Simulation summary

Q: What does GFN1-xTB (tight binding) give for orthorhombic CoNi4Si10 (Immm)?
A: The volume is 14.6 Å³/atom.

Q: What does PET-MAD-S 1.6+D3(BJ) (machine-learned potential) give for γ-indium(II) selenide (-1% [11-20] uniaxial strain)?
A: The volume is 29.1 Å³/atom.

Q: What does MS2 give for hexagonal InVP2I2 (P-6m2) (biaxial ε∥ = +0.5%, (0001) plane)?
A: The calculated band gap is 0.00 eV.

Task: estimate the DFT-PBE result for monoclinic Sn4Se5S3 (Cm) (+1% [100] uniaxial strain).
Answer: volume 26.9 Å³/atom

Q: What does Tersoff (force field) give for monoclinic SiGe (Cm)?
A: The volume is 21.3 Å³/atom.

Task: estimate the DFT (LDA) result for orthorhombic PHF2 (P212121).
Answer: volume 10.8 Å³/atom

Q: What does DFT-PBEsol give for orthorhombic Na9Sn4 (Cmcm) (biaxial ε∥ = +3%, (001) plane)?
A: The density of states within about 0.4 eV of the Fermi level is 0.298 states/eV per atom, the energy relative to the unstrained cell is 8.048 meV/atom and the mean in-plane stress, positive in tension is 1.452 GPa.

Task: estimate the DFT-PBEsol result for Mn2CoO3 (Immm).
Answer: calculated band gap 0.00 eV

Q: What does PW91 give for an ultrathin sheet of gallium(II) telluride?
A: The mean electron mass is 0.29 m_e.

Task: estimate the PBE+D3(BJ) result for monoclinic HfZrCl8 (P2) (biaxial ε∥ = +1%, (001) plane).
Answer: longest distance from Zr to its first shell of neighbours 2.681 Å and strain normal to the (001) plane -0.363 %

Task: estimate the PET-OMat-S (machine-learned potential) result for tetragonal LaMn4Zn8 (I4/mmm).
Answer: elastic constant C44 41.82 GPa, Poisson's ratio (Hill average) -0.032, longitudinal speed of sound in a polycrystal 3.318 km/s, transverse speed of sound in a polycrystal 2.383 km/s and elastic Debye temperature 311.1 K

Task: estimate the MACE-MPA-0 (machine-learned potential) result for tetragonal vanadium difluoride (P42/mnm) (biaxial ε∥ = -0.5%, (001) plane).
Answer: energy relative to the unstrained cell 0.216 meV/atom and mean in-plane stress, positive in tension -0.542 GPa

Task: estimate the DFT-PBEsol result for tetragonal CuCoNi (I4mm).
Answer: calculated band gap 0.00 eV

Q: What does DFT (r2SCAN) give for TiHf2NbC4 (C2/m)?
A: The volume is 11.6 Å³/atom.

Task: estimate the PET-OMAD-S (machine-learned potential) result for trigonal Mg4SSe2Te (P3m1).
Answer: lowest optical phonon at the zone centre (negative if imaginary) 25.99 cm⁻¹

Q: What does CHGNet 0.3.0 (machine-learned potential) give for tetragonal PdNi3 (P4/mmm) (-2.4% [110] uniaxial strain)?
A: The volume is 12.0 Å³/atom.

Q: What does DFT-PBEsol give for cubic Ti3Fe5 (Im-3m) (biaxial ε∥ = -2%, (001) plane)?
A: The density of states within about 0.2 eV of the Fermi level is 0.663 states/eV per atom, the spin polarisation near the Fermi level is 41.67 %, the largest spin moment on one atom is 2.344 μB and the mean in-plane stress, positive in tension is -7.886 GPa.

Q: What does PET-MAD-S 1.6 (machine-learned potential) give for MoSiC2 (P3m1)?
A: The lowest optical phonon at the zone centre (negative if imaginary) is 76.58 cm⁻¹.

Task: estimate the rev-vdW-DF2 result for Sn2GeSi7 (R3m).
Answer: density of states within about 0.2 eV of the Fermi level 0.058 states/eV per atom

Q: What does PET-MAD-S 1.6 (machine-learned potential) give for NaCl-type caesium hydride?
A: The volume is 32.4 Å³/atom.
In the lab, it shows a volume of 32.40 Å³/atom (diffraction).

Q: What does hybrid DFT (HSE06) give for Sr2H2ClBr (P4mm) (+4.5% shear strain between [110] and [001])?
A: The calculated band gap is 4.96 eV.

Q: What does rev-vdW-DF2 give for Ge2Al2Te5 (P-3m1) (at 4 GPa) (remark: doubtful)?
A: The density of states within about 0.2 eV of the Fermi level is 0.151 states/eV per atom.

Q: What does DFT (r2SCAN) give for trigonal In4PAsSb2 (P3m1) (biaxial ε∥ = -2.25%, (0001) plane)?
A: The energy relative to the unstrained cell is 11.12 meV/atom and the mean in-plane stress, positive in tension is -2.610 GPa.

Task: estimate the DFT-PBE result for trigonal PbSi2CGe2 (P3m1).
Answer: volume 18.9 Å³/atom

Task: estimate the mBJ result for rhombohedral VAl3O6 (R3).
Answer: largest spin moment on one atom 1.759 μB

Q: What does PET-OMAD-S (machine-learned potential) give for B2 LaZn (biaxial ε∥ = -1%, (111) plane)?
A: The lowest optical phonon at the zone centre (negative if imaginary) is 117.0 cm⁻¹.

Q: What does PBE+D3(BJ) give for tetragonal SnZnO2 (P4mm) (at 4 GPa)?
A: The lattice constant a is 3.847 Å, the lattice constant c is 4.012 Å, the density is 6.043 g/cm³, the mean distance to the nearest neighbour is 2.062 Å, the shortest distance from O to its first shell of neighbours is 2.010 Å and the longest distance from O to its first shell of neighbours is 2.219 Å.

Task: estimate the DFT-PBEsol result for cubic perovskite CsCdF3 (Pm-3m) (+3% biaxial strain in the (111) plane).
Answer: mean electron mass 0.40 m_e

Q: What does DFT-PBEsol give for Heusler MnNi2Ge (Fm-3m) (at 7.5 GPa)?
A: The density of states within about 0.2 eV of the Fermi level is 0.671 states/eV per atom, the mean Fermi velocity is 3.950 10⁵ m/s, the spin polarisation near the Fermi level is -26.26 % and the largest spin moment on one atom is 3.122 μB.

Task: estimate the DFT (LDA) result for K2BrI (P4/mmm).
Answer: bulk modulus 24 GPa

Task: estimate the DFT-PBEsol result for Al4P3As (Pmm2).
Answer: density 2.712 g/cm³ and mean distance to the nearest neighbour 2.382 Å

Q: What does PET-OMat-S (machine-learned potential) give for SrGa2H2 (P-3m1)?
A: The energy of formation is -0.41 eV/atom.